First-principles data

compound & symmetry & measured & theory & remark & result \\
\hline
Fe5Ir6Ga & Cmmm & - & r²SCAN & - & magnitude of m$_{s}$(Fe) with SOC 3.35 Bohr magnetons; magnitude of m$_{s}$(Ir) with SOC 0.15 Bohr magnetons \\
Li$_{4}$Br$_{3}$F & Pmn2$_{1}$, no. 31 & - & HSE06 & - & computed energy gap 5.96 eV \\
Rb$_{2}$Pb$_{2}$Ge$_{2}$O$_{7}$ & P-3m1, no. 164 & - & r²SCAN & - & splitting of the top two valence bands 0.10 eV \\
Ti$_{5}$TaFe$_{6}$ & Cmmm, no. 65 & - & r²SCAN & - & mean atoms-in-molecules (AIM) basin volume for Ti 9.7 Å3; mean atoms-in-molecules (AIM) basin volume for Ta 14.6 Å3; mean atoms-in-molecules (AIM) basin volume for Fe 15.8 Å3 \\
YGaSe$_{2}$ & R-3m, no. 166 & - & r²SCAN+rVV10 & - & conduction-band effective mass parallel to the ab plane 0.43 mₑ; effective mass of electrons along the crystallographic c axis 1.5 mₑ \\
C$_{10}$H$_{4}$Cl$_{4}$O$_{2}$ & I4$_{1}$/a, no. 88 & - & r²SCAN+rVV10 & - & C 2p electron count per atom (filled states) 2.6; DOS-weighted average of E − E$_{VBM}$ over occupied C 2p states -4.30 eV; H 1s electron count per atom (filled states) 0.5; DOS-weighted average of E − E$_{VBM}$ over occupied H 1s states -7.47 eV; O 2p electron count per atom (filled states) 4.7; DOS-weighted average of E − E$_{VBM}$ over occupied O 2p states -3.96 eV \\
Nd$_{3}$CoGaS$_{7}$ & P6$_{3}$, no. 173 & - & r²SCAN & 4f levels left out; 4f moments left out & rate of change of the band gap with pressure -48.9 meV/GPa; computed derivative of the band gap with respect to ln V 3.04 eV; computed derivative of the smallest direct gap with respect to ln V 3.04 eV; d ln M/d ln V -0.02; bulk modulus (K) 62.1 GPa \\
Ag3Zn6Ga2 & C2/m & - & r²SCAN & - & ħω_p (intraband, unscreened) 6.62 eV; smallest principal Drude plasma energy ħω_p 6.01 eV; lowest volume plasmon energy E$_{p}$ 11.01 eV; plasmonic quality factor −ε$_{1}$/ε$_{2}$ at 633 nm 1.2; solar absorptance of an opaque sample 18 %; luminous transmittance T$_{lum}$ for a 10 nm thin film 14 % \\
Fe$_{3}$Al$_{2}$Si$_{3}$ & P-1, no. 2 & longitudinal speed of sound = 7.61 km/s (polycrystal, 98% dense, ultrasonic sing-around), transverse speed of sound = 4.53 km/s (polycrystal, 98% dense, ultrasonic sing-around), Debye temperature = 640 K (polycrystal, 98% dense, from elastic constants, from ultrasonic sound velocities) & r²SCAN & - & bulk/shear modulus ratio 1.41; longitudinal sound velocity 8.28 km/s; shear sound velocity 5.00 km/s; mean sound speed 5.52 km/s; θ$_{D}$ 719 K; theoretical minimum κ$_{L}$ 1.9 W/m·K \\
Ac$_{2}$NiSnO$_{6}$ & P2$_{1}$/c, no. 14 & - & r²SCAN+U & - & magnitude of m$_{s}$(Ni) with SOC 1.70 Bohr magnetons \\
Ba$_{2}$ZnNpS$_{5}$ & Cmc2$_{1}$, no. 36 & - & r²SCAN+rVV10 & - & atomic volume 25.9 Å³ per atom \\
YPt$_{2}$GaGe & P4/nmm, no. 129 & - & r²SCAN & elastically unstable & C$_{11}$ 184 GPa; C$_{12}$ 98.5 GPa; C$_{13}$ 139 GPa; C$_{33}$ 203 GPa; C$_{44}$ 45.8 GPa; C$_{66}$ -6.8 GPa \\
Ni$_{4}$Sn$_{3}$Sb$_{9}$ & Cm, no. 8 & - & r²SCAN & - & ρλ figure of merit along the worst transport axis 52.8 ×10⁻¹⁶ Ω m² \\
K3TcO3 & Cmcm & - & r²SCAN & - & Néel temperature T$_{N}$ 7.8 K; magnetic transition temperature (MFA) 11 K; Weiss constant θ -16 K; magnon bandwidth W 3.1 meV; maximum magnon velocity v$_{max}$ 1.7 km/s; slowest spin-wave velocity v$_{sw}$ 1.1 km/s \\
TlSrTiBr$_{6}$ & Cc, no. 9 & - & r²SCAN+U+rVV10 & - & magnitude of m$_{s}$(Ti) with SOC 0.88 Bohr magnetons; spin contribution to the total magnetic moment with SOC 1.00 μB per formula unit \\
V$_{2}$MoSe$_{4}$S$_{2}$ & P3m1, no. 156 & - & r²SCAN+rVV10 & - & formation energy -0.87 eV atom⁻¹ \\
C$_{36}$H$_{12}$F$_{4}$N$_{4}$ & P-1, no. 2 & - & r²SCAN+rVV10 & - & valence-band hole effective mass at an angle of 2° to a 1.6 mₑ; effective hole mass parallel to b 2.6 mₑ; m$_{h}$ at 2° to the (001) plane normal 26 mₑ \\
Mn$_{3}$TiS$_{6}$ & R3, no. 146 & - & r²SCAN & - & G-modulus 32.9 GPa; Young's modulus of elasticity 87.3 GPa; Poisson's ratio σ 0.33; D$_{calc}$ 3.67 g/cm^3; bulk modulus (K) 84.4 GPa; A^U 0.06 \\
HfAgAuZn & F-43m, no. 216 & - & r²SCAN & - & Zn 3d electron count per atom (filled states) 10; zinc 3d band centre (filled states only, Fermi level at zero) -7.50 eV \\
EuY$_{3}$(PO$_{4}$)$_{4}$ & Cm, no. 8 & - & r²SCAN & - & atomic volume 12.1 Å³ per atom \\
Zn$_{3}$GeF$_{8}$ & Cm, no. 8 & - & r²SCAN & - & formation energy -2.40 eV atom⁻¹ \\
Sr$_{2}$Ga$_{3}$Al$_{5}$ & P-4m2, no. 115 & - & r²SCAN & - & interband ε$_{2}$ at 3 eV 20; interband ε$_{2}$ at 5 eV 4.1 \\
monoclinic UDy$_2$Rb$_2$S$_6$ & C2/m & - & r²SCAN+rVV10 & - & electron mass 3° off the a-axis 15 mₑ; electron effective mass along b 28 mₑ \\
Eu$_{2}$Pt$_{7}$ & P6$_{3}$/mmc, no. 194 & - & r²SCAN & - & nearest-neighbour spacing d(Pt–Pt) 2.69 Å; shortest Eu–Pt distance 3.10 Å \\
ZnSnTeO$_{6}$ & P-31c, no. 163 & - & r²SCAN & - & electric field gradient V$_{zz}$ at Te 0.25 ×10²¹ V/m²; EFG asymmetry parameter η at the Te site 0.00; electric field gradient V$_{zz}$ at O 12.6 ×10²¹ V/m²; EFG asymmetry parameter η at the O site 0.90; absolute value of the nuclear quadrupole coupling constant of oxygen 7.79 MHz; position of the highest-frequency peak in the oxygen NQR spectrum 2.09 MHz \\
Au$_{7}$In$_{3}$ & P-3c1, no. 165 & - & r²SCAN & - & N(E$_{F}$) including spin-orbit coupling 0.24 per eV per atom \\
RhCu2Al3 & P-3m1 & - & r²SCAN & - & computed energy gap 0.00 eV \\
La$_{2}$YSb$_{3}$ & P-3m1, no. 164 & - & r²SCAN+rVV10 & - & La 5d electron count per atom (filled states) 2.0; La 4f electron count per atom (filled states) 0.2; lanthanum 4f band centre (filled states only, Fermi level at zero) -1.26 eV; Y 4d electron count per atom (filled states) 1.9; Sb 5s electron count per atom (filled states) 1.5; antimony 5s band centre (filled states only, Fermi level at zero) -8.65 eV \\
BiCu$_{2}$S$_{3}$ & Fdd2, no. 43 & - & r²SCAN & - & Bi 6s electron count per atom (filled states) 1.9; bismuth 6s band centre (filled states only, Fermi level at zero) -10.65 eV; Bi 6p electron count per atom (filled states) 2.3; Cu 3d electron count per atom (filled states) 9.6; copper 3d band centre (filled states only, Fermi level at zero) -2.30 eV; S 3p electron count per atom (filled states) 4.8 \\
Zn$_{9}$Mn$_{3}$(PO$_{4}$)$_{8}$ & P-1, no. 2 & - & r²SCAN+U & - & shortest P–O distance 1.52 Å; shortest Zn–O distance 1.93 Å; shortest Mn–O distance 2.08 Å \\
MgAlF$_{6}$ & Fm-3m, no. 225 & - & r²SCAN & - & magnetisation μ$_{0M}$ 0.11 T; spin polarisation at the Fermi level -100 % \\
CuCo$_{5}$O$_{8}$ & R-3m, no. 166 & - & r²SCAN+U & - & formation energy -1.21 eV atom⁻¹ \\